How well do first-principles methods describe ZnV3O8 (Iba2)?

Volume
- calculated, DFT (r2SCAN): 12.28 Å³/atom
- calculated, r²SCAN+U: 12.32 Å³/atom
- experiment: 12.44 Å³/atom (diffraction)